At the r²SCAN level, the (121) surface plane of orthorhombic Y3Cu4Si4 (Immm) shows a surface energy of 1.39 J/m². At the r²SCAN level, Er2Ni2In (P4/mbm) shows a formation energy of -0.56 eV per atom. At the r2SCAN+rVV10 level, triclinic Pb2AuI7 (P-1) shows a formation energy of -0.46 eV per atom. At the r²SCAN level, the (010) surface plane of monoclinic GePN3 (Cc) shows a surface energy of 1.25 J/m². According to r²SCAN, Sr2Au3Bi (Fmmm) has a density of 9.72 g/cm³, an energy above competing phases of 34 meV/atom, a cohesive energy of 3.48 eV/atom and a states at Fermi level of 0.30 per eV per atom. At the r2SCAN+rVV10 level, Cu at an interstitial site in orthorhombic Sr2TmGaSe5 (Cmc2_1) (remark: 4f moments left out) shows a binding energy of one added Cu atom of -1.62 eV, a volume that one added Cu atom takes up of 14.8 Å³ and a change of the cell's net moment with one Cu atom added of 0.00 μB. At the RPBE level, the (221) surface plane of L12 Cu3Ag (Pm-3m) shows a surface energy of 1.00 J/m². At the r2SCAN+rVV10 level, monoclinic LZP (LiZr2(PO4)3) (P2_1/c) shows a shear modulus of 45 GPa and a Young's modulus of 112 GPa. At the r²SCAN level, the (311) surface plane of L21 Ni2ZrGa (spin-unpolarized) shows a surface energy of 1.97 J/m². At the r2SCAN+rVV10 level, monoclinic Zn3Ta2O8 (C2/c) shows a calculated band gap of 4.25 eV. When Zn3Ta2O8 (C2/c) is measured, the band gap is 4.5 eV (powder, UV-Vis diffuse reflectance). At the r²SCAN level, orthorhombic Ra3MoN4 (Pbca) shows a formation energy of -0.92 eV per atom. At the HSE06+D3 level, tetragonal MgHg2Cd2Te5 (I-4m2) shows a volume of 33.2 Å³ per atom. According to the study of a magnetic slab (r2SCAN), Heusler Co2MnSi has a calculated gap in the insulating spin channel at the face of 0.00 eV. In the lab, it shows a band gap of 0 eV (full-Heusler, metallic, no gap). At the HSE level, Gd2Si2O7 (P21/c) shows a calculated least direct gap of 6.43 eV and a calculated band gap with spin-orbit coupling of 6.27 eV. At the r²SCAN level, a neutral Cu vacancy defect in rhombohedral CuGeAsS (R3m) shows a change of the net moment by a vacancy of 0.00 μB. At the r2SCAN+rVV10 level, monoclinic Bi2O2(SO4) (C2/c) shows a density of 7.80 g/cm³, an energy above competing phases of -61 meV/atom and a cohesive energy of 4.32 eV/atom. At the RPBE level, the (103) surface of MoSi2-type Zr2Pd (I4/mmm) (slab: large) shows an adsorption energy of H by RPBE of -0.994 eV. At the GGA-PBEsol level, cubic lanthanum monobismuthide (LaBi) (Fm-3m) shows a bulk modulus of 53 GPa. When it is measured, the bulk modulus is 52 GPa (rock salt (B1), powder, high-pressure synchrotron XRD). According to r2SCANh, tetragonal Hg3ZnSe4 (I-42m) has a volume of 27.4 Å³ per atom. According to r²SCAN, hexagonal La6FeSn2 (P-62m) has a net magnetic moment of 0.00 μB per atom. At the r2SCAN+rVV10 level, a neutral Te vacancy defect in rhombohedral Cd3ZnTe4 (R3m) (under tellurium-rich conditions) shows a formation energy of 2.53 eV. According to HSE, trigonal BaCa2I6 (P-31m) has a calculated least direct gap of 4.94 eV and a calculated band gap with spin-orbit coupling of 4.56 eV. At the r²SCAN level, 2H-LiNbS2 shows a formation energy of -1.50 eV per atom. According to r2SCAN+rVV10, a neutral Bi vacancy defect in monoclinic BiInS2 (P2_1/m) (under bismuth-rich conditions) has a formation energy of 0.72 eV. According to r2SCANh, cubic BiIn26N27 (F-43m) has a volume of 15.6 Å³ per atom. According to r²SCAN, monoclinic Ca2Fe7O11 (C2/m) has a shear modulus of 78 GPa and a Young's modulus of 205 GPa. According to r2SCAN+rVV10, pyrite-type CdSe2 has a static dielectric constant of 15.5. According to r2SCAN+U, MgCoGe2O6 (C2/c) has a calculated band gap of 2.49 eV. At the r2SCANh level, orthorhombic SrHf4N6 (Cmcm) shows a calculated band gap of 1.46 eV. At the derived from HSE06, and from the study of doping limits (r2SCAN, against HSE06's band edges) level, tetragonal ZnBeGe2N4 (I-4) shows a span between the two doping limits of 1.75 eV. According to r²SCAN, orthorhombic Ca5LaGeSbN2 (Pmmm) has a net magnetic moment of 0.00 μB per atom. According to optB86b-vdW, TlCl (Cmcm) has a net magnetic moment of 0.00 μB per atom.